DFT results

| crystal | space group | case | functional | remark | result | expt. |
|---|---|---|---|---|---|---|
| 1T-Li2MnO2 | - | N substituting for O, dopant: N, 16.7% | PBEsol | - | lattice constant a 3.151 Å; lattice constant c 5.209 Å; mean distance from the doped site to its 7 nearest neighbours 2.067 Å; change in volume per atom -1.481 % | - |
| Hf2GeSiO8 | I-4 | neutral F interstitial, 24-atom cell | HSE06@PBE | - | calculated widest gap near the Fermi level 4.492 eV; calculated gap between filled and empty levels 1.526 eV; net spin moment of the cell 1 μB; largest spin moment on one atom 0.252 μB | - |
| AgTcO4 | I41/a | - | SevenNet-0 (machine-learned potential) | - | volume 14.6 Å³ per atom | volume = 13.84 Å³/atom (100 K, diffraction) |
| orthorhombic Pd2InAs | Pmn21, #31 | - | LDA | - | calculated band gap 0.00 eV | - |
| Ga12Te9Se2S | P31m | - | PBE+D3(BJ) | doubtful | electron effective mass 0.12 electron masses | - |
| Hf2Zr2WC5 | R-3m | - | r²SCAN | doubtful: it includes the strain energy of another functional's geometry | formation energy -0.88 eV per atom | - |
| tetragonal IrPd2NiGe2 | P4/nmm, #129 | (100) surface, 5.6 Å slab | PBEsol | - | mean distance to the nearest neighbour 2.410 Å; distance between the film's outermost nuclei 4.083 Å; shortest distance between two atoms 2.331 Å | - |
| α-quartz GeO2 | - | neutral Ge monovacancy, 27 atoms per supercell | PW91 | - | net spin moment of the cell 4 μB; largest spin moment on one atom 0.826 μB | - |
| Ni2ZnGa | - | thin film exposing the (110) face, slab thickness of about 8 Å | r²SCAN | - | density of states within about 0.2 eV of the Fermi level 0.507 states/eV per atom | - |
| C14 Be2Cr | - | (10-10) surface, 7.3 Å slab | LDA | doubtful | density of states within about 0.2 eV of the Fermi level 0.639 states/eV per atom | - |
| Zn3CoBr8 | - | sheet | PBEsol | - | ionization energy 6.00 eV | - |
| rhombohedral VWCN | R3m, #160 | - | r2SCAN+rVV10 | - | density of states within about 0.4 eV of the Fermi level 0.469 states/eV per atom | - |
| trigonal SnSSe | P3m1, #156 | - | PBE+D3(BJ) | - | volume 24.0 Å³ per atom | - |
| trigonal SnSi5 | P3m1, #156 | neutral Si monovacancy (site 5 of 5), 24 atoms per supercell | PBEsol | - | mean outward shift of the defect site's first shell of neighbours -0.348 Å; largest shift of a host atom 0.422 Å | - |
| orthorhombic ordered GaP0.75As0.25 | Amm2, #38 | neutral Ga monovacancy (next to 4 P), 32 atoms per supercell | r²SCAN | - | mean outward shift of the defect site's first shell of neighbours -0.032 Å; largest shift of a host atom 0.056 Å | - |
| monoclinic ordered In0.8Ga0.2P0.8As0.2 | Cm, #8 | (010) surface, 6.2 Å slab | PBEsol | - | electron affinity 4.69 eV | - |